DFT results

| crystal | space group | system | functional | remark | result | expt. |
|---|---|---|---|---|---|---|
| Nb₂Ti₃S₂Se₈ | #156 | - | DFT (LDA) | - | calculated E_gap 0.00 eV | - |
| Mg₂AgAu₃Cu₁₀ | #8 | - | DFT-HSE06 | doubtful: this method may have relaxed the cell to another structure than the given one | ΔE_f -0.03 eV atom⁻¹ | - |
| TiTeSe₂ | #6 | ε_[100] = +3.6%, uniaxial | mBEEF | - | calculated E_gap 0.00 eV | - |
| CoNiAu2Sn8 | Pmmm | - | DFT-r2SCAN | - | atomic volume 22.4 A^3/atom | - |
| PdCr₂Te₄ | #12 | - | DFT-r2SCAN | not the ground state | density of states N(E) averaged over approximately E_F ± 0.2 eV 0.456 states/eV per atom; spin polarisation of the electronic states near the Fermi level 2.63 %; maximum spin magnetic moment on a single atom 3.368 μ_B | - |
| CdScPdNi | #216 | - | DFT-PBEsol | - | density of states N(E) averaged over approximately E_F ± 0.4 eV 0.618 states/eV per atom | - |
| Mg₆SnSiNF | #216 | ε_[111] = -0.8%, uniaxial | DFT-PBEsol | - | atomic volume 16.3 A^3/atom | - |
| Re₂GaC | #187 | - | PET-OMAD-S (machine-learned potential) | - | Hill-averaged shear modulus G_H 133.0 GPa; Hill Young's modulus E_H 342.7 GPa; energy difference ΔE with respect to the P63/mmc phase -166.8 meV atom⁻¹; VRH Poisson's ratio 0.288; longitudinal sound velocity v_l (polycrystalline) 5.383 km/s; v_t (polycrystal) 2.936 km/s | - |
| SeS | P1 | +3% biaxial strain in the (001) plane, other dimensions held | HSE06+D3 | - | average electron effective mass 0.85 m_e | - |
| Ti₅WMn₄ | #123 | under 16 GPa pressure | DFT-HSE06 | - | density of states N(E) averaged over approximately E_F ± 0.2 eV 0.622 states/eV per atom | - |
| Hg2Zn2S3Te | R3m | -0.5% biaxial strain in the (11-20) plane | SOGGA | - | total energy per atom referenced to zero strain 0.292 meV atom⁻¹; ⟨σ_∥⟩ (tension positive) -0.400 GPa | - |
| TiPt | #166 | - | DFT (LDA) | - | density of states N(E) averaged over approximately E_F ± 0.2 eV 1.350 states/eV per atom; mean magnitude of the group velocity on the Fermi surface 3.341 10⁵ m/s | - |
| HfZrI₄Cl₂ | #5 | biaxially strained by +2% in the (001) plane | r2SCAN+D3(BJ) | doubtful | strong-absorption onset (α = 10 μm⁻¹) 0.554 eV | - |
| Pb2Se3 | R-3c | - | rev-vdW-DF2 | - | density of states N(E) averaged over approximately E_F ± 0.2 eV 0.956 states/eV per atom | - |
| La₃Au₂ | #127 | - | WC | doubtful: it includes the strain energy of another functional's geometry | ΔE_f -0.60 eV atom⁻¹ | - |
| ZrTeSe₂ | #6 | - | rev-vdW-DF2 | - | density of states N(E) averaged over approximately E_F ± 0.2 eV 0.221 states/eV per atom | - |
| Cu4Cd3GeBi4 | P-43m | - | rSCAN | doubtful: it includes the strain energy of another functional's geometry | ΔE_f 0.13 eV atom⁻¹ | - |
| CdMg₃S₂Te₂ | #160 | - | vdW-DF-cx | - | atomic volume 28.4 A^3/atom | - |
| Ru₄Fe₂NiAl₇ | #12 | - | DFT-r2SCAN | doubtful: it includes the strain energy of another functional's geometry | ΔE_f -0.61 eV atom⁻¹ | - |
| In₃GaAl₂N₆ | #8 | - | DFT-HSE06 | - | calculated E_gap 1.94 eV | - |
| CCl₃F₃Sn | #12 | - | DFT-r2SCAN | doubtful: it includes the strain energy of another functional's geometry | ΔE_f -1.32 eV atom⁻¹ | - |
| L21 MnCo₂Ge | - | - | DFT-r2SCAN | - | net spin moment 1.26 μ_B/atom | net moment = 1.25 μB/atom (at 5 K, by SQUID magnetometry, on a polycrystal) |
| LaPdGa₂ | #63 | - | PET-MAD-S 1.6 (machine-learned potential) | - | incompressibility 71 GPa | - |
| CaAg₂Ge₂ | #139 | (001) biaxial strain, ε_∥ = +4.5%, ε_⊥ = 0 | DFT-r2SCAN | - | ⟨d_NN⟩ 2.750 Å; shortest Ca nearest-neighbour distance 3.419 Å; longest Ca–X distance (X = first-shell neighbor) 3.543 Å | - |